{"formula": "La5ZnPb3", "sg": "P6_3/mcm", "case": "(10-12) surface", "xc": "DFT-r2SCAN", "remark": "perhaps lowered by a distortion", "surface formation energy [J/m^2]": 0.79}
{"formula": "CdGa4As4S", "sg": "Cm", "case": "temperature: 300", "xc": "Boltzmann equation in r²SCAN", "average κ_L (r2SCAN, 300 K) [W/m·K]": 11.7, "κ_lat along the lowest-conductivity axis (T = 300 K, BTE, r²SCAN) [W/m·K]": 10.02, "ratio of maximum to minimum directional lattice thermal conductivity at room temperature from the Boltzmann transport equation with the r2SCAN functional": 1.46, "average relative linewidth ⟨Γ/ω⟩ at room temperature from the r2SCAN phonon Boltzmann equation [%]": 0.86, "fraction of the phonon thermal conductivity carried by interband tunneling at room temperature (r2SCAN BTE) [%]": 0.88}
{"formula": "Bi4Se5S", "sg": "C2/m", "xc": "r²SCAN+rVV10", "mass per unit volume [g/cm³]": 7.06, "energy above the convex hull of competing phases [meV/atom]": 87, "E_coh [eV per atom]": 3.03}
{"formula": "BeCdGe2Sb4", "sg": "I-4", "xc": "DFT-r2SCAN", "κ_ph,a (300 K, r2SCAN BTE) [W/m·K]": 12.79, "κ_L along b at room temperature (r2SCAN, phonon BTE) [W/m·K]": 12.79, "lattice contribution to the c-axis thermal conductivity at room temperature from Boltzmann transport theory at the r2SCAN level [W/m·K]": 10.27, "κ-weighted median phonon MFP (r2SCAN, BTE, 300 K) [nm]": 311.3, "directionally averaged lattice thermal conductivity κ_l at room temperature for a monoisotopic composition (Peierls–Boltzmann equation, r2SCAN) [W/m·K]": 12.24, "four-phonon contribution to the total scattering rate of heat-carrying phonons at room temperature (BTE, r2SCAN) [%]": 14.0}
{"formula": "Fe7Ge5O18", "sg": "P1", "xc": "r²SCAN+U+rVV10", "mass per unit volume [g/cm³]": 5.72, "energy above the convex hull of competing phases [meV/atom]": 30}
{"formula": "KNaGdTaO5", "sg": "P4/nmm", "xc": "DFT-r2SCAN", "enthalpy of formation [eV per atom]": -2.97}
{"formula": "half-Heusler HfPdSn", "xc": "DFT-r2SCAN", "κ_L along the highest-κ direction at room temperature (r2SCAN, BTE) [W/m·K]": 15.42}
{"formula": "MnPtSb", "sg": "F-43m", "xc": "r²SCAN, for the best-conducting or the mean polarisation", "lowest plasmon excitation energy (polarization-averaged or polarized along the best-conducting direction) [eV]": 1.62}
{"formula": "Sc2CoGa8", "sg": "P4/mmm", "case": "(112) surface, no spin", "xc": "DFT-r2SCAN", "surface formation energy [J/m^2]": 1.21}
{"formula": "Hf2Ni2P3", "sg": "C2/m", "xc": "DFT-r2SCAN", "cell volume per atom [Å³ per atom]": 14.7}
{"formula": "AuSi", "sg": "Cmcm", "xc": "DFT-r2SCAN", "G-modulus [GPa]": 30, "E-modulus [GPa]": 81}
{"formula": "Ba2ZnTeO6", "sg": "Fm-3m", "expt.": "Ba2ZnTeO6 (12-layer polytype, R-3m): band gap 3.52 eV (powder, UV-visible absorption)", "xc": "DFT-HSE06", "calculated energy band gap [eV]": 2.67}